{"compound": "Sb4SeS", "space_group": "P-3m1", "system": "lattice fixed to that of Bi4SeS", "method": "rev-vdW-DF2", "average nearest-neighbour interatomic distance [Å]": 2.886, "average Sb-site bond length (6 nearest neighbors) [Å]": 3.148}
{"compound": "K2ClBr", "space_group": "R-3m", "system": "-3% biaxial strain in the (0001) plane", "method": "vdW-DF2", "remark": "without LO-TO splitting", "highest-frequency Γ mode without LO–TO splitting [1/cm]": 160}
{"compound": "honeycomb IrNa2O3", "system": "biaxial ε∥ = -3%, (001) plane", "method": "PBE", "DOS near EF (about ±0.4 eV) [states/eV per atom]": 0.479, "spin polarisation in the vicinity of the Fermi level [%]": -45.95, "highest spin magnetic moment among all atomic sites [μ_B]": 0.625, "strain energy per atom [meV per atom]": 14.63, "average in-plane normal stress (+ tensile, − compressive) [GPa]": -6.116, "experiment": "unstrained IrNa2O3 (C2/m): ordered moment 0.22 μB (single crystal, for Ir, single-crystal neutron diffraction)"}
{"compound": "FeCl2", "space_group": "R-3m", "method": "vdW-DF2", "DOS near EF (about ±0.2 eV) [states/eV per atom]": 1.109, "Fermi-surface average of vF [10⁵ m/s]": 1.061, "spin polarisation in the vicinity of the Fermi level [%]": -100, "highest spin magnetic moment among all atomic sites [μ_B]": 3.563, "experiment": "ordered moment 4.2 μB (for Fe, 4.2 K)"}